Computed values

Al6CuLa2Si4 (space group R-3m) by r2SCAN -> colour CIELAB (L*) 75, colour CIELAB (a*) 0.00, colour CIELAB (b*) -1, colour CIELAB (C*) 1
PtRhSn2 (space group Pmc2_1) by r2SCAN -> mean interband ε2 from 800 to 2500 nm 31
RuIr2Ga3 (space group Cmmm) by r2SCAN -> electrons per atom (filled shells, Ga 4p) 2.1, band centre from the Fermi level (filled shells, Ga 4p) -4.88 eV
Ca3Mn2N4 (space group Pnna) by r2SCAN -> electron density of states mass 12 m_e, effective density of conduction states at 300 K 1e+21 per cm³, distance to the next conduction band of its spin 0.00 eV, hole mass 1.6 m_e, hole density of states mass 1.5 m_e, effective density of valence states at 300 K 4.7e+19 per cm³
C4H6CuO6 (space group P2_1/c) by r2SCAN+rVV10 -> volume 8.9 Å³/atom; vs lab value: volume 9.67 Å³/atom (293 K, diffraction)
TbNi2B2C (space group I4/mmm) by r2SCAN -> unscreened plasma energy of free electrons 4.73 eV, least unscreened plasma energy over polarisations 4.22 eV, lowest plasmon 16.22 eV, sunlight absorbed by an opaque piece 45 %, daylight through a 10 nm film 25 %, width of hyperbolic range 0.00 eV
CCr2PZr (space group Cmcm) by r2SCAN -> colour CIELAB (L*) 78, colour CIELAB (a*) 0.00, colour CIELAB (b*) 3, colour CIELAB (C*) 3
Al3Cs2F12Tl (space group R-3m) by r2SCAN shifted to the HSE06 gap + SOC -> onset of direct absorption at 1 per μm 6.42 eV, calculated onset above band gap 0.08 eV, onset of direct absorption at 10 per μm 6.42 eV, direct absorption at 589 nm 0.00 per μm, efficiency of an ideal solar cell 0.5 μm thick by direct absorption 0.0 %